First-principles data

| Compound | Space group | System | Method | Remark | Result | measured |
|---|---|---|---|---|---|---|
| monoclinic WCrN$_{2}$ | #8 | - | DFT-LDA | - | net magnetic moment μ 0.00 μB/atom | - |
| trigonal AlNaSe$_{2}$ | #164 | - | PBEsol+D3(BJ) | - | V/N 20.2 Å³ per atom | AlNaSe2 (C2/c): volume = 24.88 Å³/atom (diffraction) |
| monoclinic InB$_{3}$P$_{3}$As | #8 | ε$_{biax}$ = +1% in the (001) plane | HSE | - | calculated lowest direct bandgap 0.949 eV | - |
| hexagonal CrB | #194 | - | PBEsol+DMFT | - | maximum long-time d-shell magnetic moment in the paramagnetic phase 0.344 μ_B; maximum instantaneous local moment of a d shell 1.933 μ_B; QP mass enhancement 1.395 | - |
| orthorhombic SnIrMn$_{2}$Sc$_{3}$Ge$_{2}$ | #38 | - | GGA-PBEsol | - | net magnetic moment μ 0.59 μB/atom | - |
| CuAu-ordered GaInP$_{2}$ | - | ε$_{biax}$ = +1.2% in the (001) plane | GGA-PBEsol | doubtful | static dielectric constant 14.3 | - |
| rhombohedral Ca$_{4}$N$_{2}$HBr | #166 | - | GGA-PBEsol | - | C33 88.74 GPa; C44 32.62 GPa; Poisson's ratio (Voigt–Reuss–Hill average) 0.219; polycrystalline longitudinal elastic wave velocity v$_{l}$ 5.931 km s⁻¹; polycrystalline transverse sound velocity 3.556 km s⁻¹; Debye temperature Θ$_{D}$ from the average sound velocity 449.2 K | - |
| hexagonal AlAuTi | #194 | ε$_{biax}$ = -0.75% in the (10$\bar{1}$0) plane | LDA+SOC | - | calculated energy gap 0.00 eV | - |
| rhombohedral C$_{3}$H$_{12}$AlN | #160 | - | rVV10 | doubtful | conduction-band effective mass 1.76 m_0 | - |
| orthorhombic Pd$_{2}$Co$_{5}$ | #71 | spin-unpolarized | GAM | - | mean density of states in a window of roughly ±0.4 eV centred on E$_{F}$ 2.345 states/eV per atom | - |
| monoclinic Al$_{5}$Cu$_{2}$NiPt$_{2}$ | #8 | - | GGA-PBEsol | - | ΔE$_{f}$ -0.62 eV per atom | - |
| tetragonal Mo$_{3}$Si$_{2}$ | #127 | - | r²SCAN | - | mean density of states in a window of roughly ±0.2 eV centred on E$_{F}$ 0.593 states/eV per atom; polycrystalline shear modulus in the Voigt-Reuss-Hill approximation 99.17 GPa; Hill-averaged Young's modulus 261.9 GPa; C11 341.3 GPa; C12 224.1 GPa; C13 183.8 GPa | - |
| Sr2IrZn | P21/m | - | GGA-PBEsol | - | mean density of states in a window of roughly ±0.2 eV centred on E$_{F}$ 0.396 states/eV per atom | - |
| trigonal LaIn$_{2}$NaP$_{2}$ | #164 | - | BLYP | doubtful: it includes the strain energy of another functional's geometry | ΔE$_{f}$ -0.30 eV per atom | - |
| tetragonal AlRh$_{6}$Zr | #123 | ε$_{biax}$ = +2% in the (001) plane | MS2 | - | mean density of states in a window of roughly ±0.2 eV centred on E$_{F}$ 0.691 states/eV per atom | - |
| cubic Nb$_{4}$NaK$_{3}$O$_{12}$ | #229 | (111) plane strained biaxially by -3.6%, remaining dimensions unchanged | GGA-PBEsol | doubtful: the result may have an error that comes from the set-up or the analysis | conduction-band effective mass 0.36 m_0 | - |
| tetragonal AlFe$_{3}$Ti$_{2}$ | #123 | +2% [001] uniaxial strain | HSE | - | mean density of states in a window of roughly ±0.2 eV centred on E$_{F}$ 0.344 states/eV per atom | - |
| trigonal WTaCN | #156 | - | DFT-LDA | doubtful: it includes the strain energy of another functional's geometry | ΔE$_{f}$ -0.54 eV per atom | - |
| monoclinic BiCuO$_{2}$ | #11 | (001) plane strained biaxially by -2.25%, remaining dimensions unchanged | PBE0 | - | calculated lowest direct bandgap 2.855 eV | - |
| Ge4S3Se | Pmm2 | - | DFT-LDA | doubtful: it includes the strain energy of another functional's geometry | ΔE$_{f}$ -0.30 eV per atom | - |
| TaMo3Se6Te2 | Cm | +1% uniaxial strain along [100] | r²SCAN | - | mean density of states in a window of roughly ±0.4 eV centred on E$_{F}$ 0.372 states/eV per atom | - |
| triclinic C$_{20}$H$_{20}$F$_{6}$O$_{4}$PS$_{12}$ | #2 | - | DFT-LDA | - | mean density of states in a window of roughly ±0.4 eV centred on E$_{F}$ 0.067 states/eV per atom | - |
| triclinic Ir$_{8}$Te$_{5}$S$_{7}$ | #1 | ε$_{biax}$ = +1.2% in the (001) plane | r²SCAN | - | median ħω of optical transitions 2.296 eV; strain energy E$_{s}$ 5.131 meV atom⁻¹; mean in-plane stress σ$_{∥}$ (positive = tensile) 3.623 GPa | - |
| Na2UF6 | Immm | - | LDA+U | - | net magnetic moment μ 0.22 μB/atom | - |